Crystal	Symmetry	System	Functional	Average volume per atom [Å³/atom]	lab value
RbGdTe2	R-3m	-	DFT (PBE)	39	-
V2OTe2	I4/mmm	-	DFT (r2SCAN)	23	-
YOsGa2	#194	-	DFT (r2SCAN)	19	-
Na2BaSb2	#139	-	r2SCAN+rVV10	32	-
K9I8	#164	-	r2SCAN+rVV10	45	-
NaTl2InF6	Fm-3m	-	DFT (r2SCAN)	16	-
Na4Ti11O24	#38	-	r2SCAN+rVV10	13	-
NaAgCuF6	#15	-	DFT (r2SCAN)	13	-
NaVH4	#174	-	DFT (r2SCAN)	8	-
Cs3Na2TiAs3	#12	-	DFT (PBE)	34	-
NaAsF6	#225	-	DFT (r2SCAN)	16	-
Y3C2Cl	#164	-	DFT (r2SCAN)	19	-
KCr2SbO6	P63/m	-	DFT (r2SCAN)	15	-
(As4S4)2(SCl2)	P1	-	r2SCAN+D4	27	-
Ba2Hf3O8	#119	-	r2SCANh	14	-
SrZrF6	Cmme	-	DFT (r2SCAN)	14	-
BaGaSiH	#156	-	DFT (PBE)	21	volume = 21.11 Å³/atom (diffraction)
Mn2SbAs	P-6m2	-	DFT (r2SCAN)	20	-
LiAuO2	Immm	-	r2SCAN+rVV10	12	-
CsGeICl2	#8	-	DFT (r2SCAN)	38	-
Ti3W2C5	#166	NM calculation	DFT (r2SCAN)	10	-
Na2ZnAc2S5	#186	-	r2SCAN+rVV10	26	-
Li2AgB2	#164	-	DFT (r2SCAN)	12	-
Tl4Au5Te4	#12	-	DFT (PBEsol)	28	-
Ta6Te2Se	#59	-	r2SCAN+rVV10	21	-
CsRbPd	#216	-	DFT (r2SCAN)	47	-
CaCuF4	I4/mcm	-	DFT (PBE)	13	volume = 12.43 Å³/atom (diffraction)
Cs2BeMn2Te4	#134	-	r2SCAN+rVV10	34	-
Sm5NiBi3	#193	-	DFT (PBEsol)	27	-
CaLa3Ni4O12	Im-3	-	DFT (r2SCAN)	11	-
(H2O2)(Cl2)2	#14	-	r2SCAN+D4	19	-
Pb8Te7I2	#12	-	r2SCAN+rVV10	36	-